DFT results

| Crystal | Symmetry | System | Functional | Remark | Result | expt. |
|---|---|---|---|---|---|---|
| monoclinic LiTbW2O8 | P2 | - | r2SCAN, of the electrons alone, at long wavelengths | - | refraction index 2.025; refractive index anisotropy (Δn) 0.110 | - |
| hexagonal InSn5Ta2S4 | P-6m2 | - | r2SCAN+rVV10, from the optical spectrum | - | Drude plasma frequency 5.90 eV | - |
| tetragonal ordered Ge0.5Si0.5S2 | P-42c | - | r2SCAN+D4 | - | volume 21.6 Å^3/atom | - |
| orthorhombic Sr4NiAu | Pmc21 | - | DFT (r2SCAN) | - | formation enthalpy -0.26 eV atom⁻¹ | - |
| tetragonal Hg2TiTe4 | I-4 | - | r2SCAN+rVV10 | - | frequency of the lowest-lying optic mode at the zone centre 25 cm-1; highest Γ-point phonon frequency including LO–TO splitting 291 cm-1 | - |
| monoclinic Li2VO(P2O7) | P21/c | - | derived from harmonic phonons (r2SCAN+U, with PBEsol+U's Born charges) | - | harmonic volumetric phonon heat capacity ρc_v at 298 K calculated with r²SCAN+U 2.49 MJ/(m³·K) | - |
| NiPdCu2 | Fm-3m | - | DFT (r2SCAN) | - | crystal density 9.98 g cm⁻³; cohesive energy per atom 4.09 eV atom⁻¹; electronic density of states at the Fermi level N(EF) 0.74 per eV per atom | - |
| monoclinic BaAc2PtO5 | C2/m | - | DFT (r2SCAN) | - | magnetization M 0.00 μB/atom | - |
| AgGaGeSe4 | I-4 | - | DD-r2SCANH with spin-orbit coupling | - | computed energy gap 1.37 eV | Ag0.5Ga0.5Ge0.5Se2 (alloy, I-42d): band gap 1.86 eV |
| ilmenite-type zinc metagermanate | R-3 | - | hybrid DFT (HSE06) | - | computed Eg (direct) 4.64 eV; crystal density 6.25 g cm⁻³; E_compound − E_competing phases 37 meV/atom | - |
| monoclinic Li3Pb2Cl7 | C2/m | - | r2SCAN+rVV10 | - | volume 21.3 Å^3/atom | - |
| CsBiO2 | C2/c | - | vdW-DF-cx | - | formation enthalpy -1.43 eV atom⁻¹ | - |
| Zr2N2Se | P63/mmc | temperature: 300 | Boltzmann equation in PET-MAD, on a structure that the potential relaxed and DFT didn't | - | average lattice thermal conductivity at 300 K from the Boltzmann transport equation with a machine-learned potential 15.30 W/mK; κph at 300 K along the most thermally conductive direction, from the BTE using a machine learning potential (MLP) 18.16 W/mK; lowest directional lattice thermal conductivity at 300 K from the Boltzmann transport equation with a machine-learning interatomic potential 9.57 W/mK; MLIP-based Boltzmann-transport lattice thermal conductivity anisotropy (highest/lowest direction) at 300 K 1.90; κL,avg (300 K, isotopically pure, BTE, MLIP) 16.54 W/mK; average phonon linewidth-to-frequency ratio at 300 K from the Boltzmann transport equation with a machine-learned interatomic potential 0.9 % | - |
| orthorhombic AuTe2Cl | Cmcm | - | r2SCAN+rVV10 | - | crystal density 7.59 g cm⁻³; E_compound − E_competing phases -48 meV/atom; cohesive energy per atom 2.88 eV atom⁻¹; electronic density of states at the Fermi level N(EF) 0.06 per eV per atom | - |
| HAsO2 | P21 | - | the Bethe-Salpeter equation (on r2SCAN's bands) | - | BSE binding energy of the lowest singlet exciton 1.145 eV; energy of the first bright exciton relative to the lowest singlet exciton 0.000 meV; energy difference ΔE between the first non-dark singlet state and the lowest singlet state 0.000 meV; total oscillator strength density of the lowest-lying bright exciton 3.19 per nm³; oscillator strength of the first bright exciton along its strongest polarization direction 9.6 per nm³; singlet–triplet exchange splitting of the lowest exciton 822.7 meV | - |
| TeSe2O6 | P-3 | - | r2SCAN+rVV10 | - | computed Eg (direct) 1.97 eV | - |
| rhombohedral Zn2ScGaO5 | R3m | - | a calculation of effective masses (r2SCAN on HSE06's structure, without spin-orbit coupling) | - | lowest hole effective mass in any crystal direction 1.70 m₀; mh* along the heaviest direction 24.43 m₀; separation ΔE between the top valence band and the next lower band at the hole band edge 0.00 eV; smallest vertical gap to the next band up among states near the conduction band edge 1.98 eV; closest approach in energy of the top valence band to the next lower band around the VBM 0.00 eV | - |
| tetragonal Ba2HfS4 | I4/mmm | - | an independent-particle absorption spectrum (r2SCAN+rVV10, shifted to HSE06's gap) | - | 589 nm birefringence 0.038; refractive index at 589 nm 2.68; computed blueshift of the optical absorption onset from the electronic band gap 0.28 eV | - |
| RbNbCl6 | R-3 | - | hybrid DFT (HSE06) | - | computed Eg (direct) 3.37 eV | - |
| Sr3Pd2Bi2S | R-3m | - | DFT (r2SCAN) | - | volume 29.0 Å^3/atom | - |
| LiPd2Sn | Fm-3m | - | DFT (r2SCAN) | - | crystal density 8.98 g cm⁻³; E_compound − E_competing phases -62 meV/atom; electronic density of states at the Fermi level N(EF) 0.37 per eV per atom | - |
| monoclinic CuMnP2S6 | C2 | - | r2SCAN+rVV10 | - | volume 19.7 Å^3/atom | - |
| rhombohedral Ca2PCl | R-3m | - | hybrid DFT (HSE06) | - | computed energy gap 2.22 eV | - |
| tetragonal PaUN2 | P4/mmm | - | DFT (r2SCAN) | the magnetic order is undecided | magnetization M 0.41 μB/atom | - |
| orthorhombic CaGa3 | Cmcm | - | r2SCAN+rVV10 | - | volume 20.5 Å^3/atom | - |
| monoclinic Be(N3)Cl | P2/c | - | r2SCAN+rVV10 | - | static dielectric constant 4.8 | - |
| hexagonal Ti6Si2B | P-62m | - | r2SCAN+rVV10 | - | formation enthalpy -0.71 eV atom⁻¹ | - |
| orthorhombic NaTi2N3 | Imm2 | - | DFT-PBEsol | - | formation enthalpy -1.28 eV atom⁻¹ | - |
| thortveitite-type cadmium pyroarsenate | - | - | DFT (r2SCAN) | - | volume 13.8 Å^3/atom | volume 13.55 Å³/atom (293 K, diffraction) |
| orthorhombic CaAlB4 | Cmmm | - | DFT (r2SCAN) | - | volume 10.2 Å^3/atom | - |
| smirnite (Bi2O2(TeO3)) | - | - | r2SCAN+D4 | - | volume 16.4 Å^3/atom | volume 16.48 Å³/atom (diffraction) |
| trigonal MgAl2As2S4 | P-3m1 | temperature: 300 | Boltzmann equation in PET-MAD, on a structure that the potential relaxed and DFT didn't | - | average lattice thermal conductivity at 300 K from the Boltzmann transport equation with a machine-learned potential 19.10 W/mK; κph at 300 K along the most thermally conductive direction, from the BTE using a machine learning potential (MLP) 28.44 W/mK; lowest directional lattice thermal conductivity at 300 K from the Boltzmann transport equation with a machine-learning interatomic potential 0.44 W/mK; MLIP-based Boltzmann-transport lattice thermal conductivity anisotropy (highest/lowest direction) at 300 K 64.98; κL,avg (300 K, isotopically pure, BTE, MLIP) 19.26 W/mK; average phonon linewidth-to-frequency ratio at 300 K from the Boltzmann transport equation with a machine-learned interatomic potential 1.0 % | - |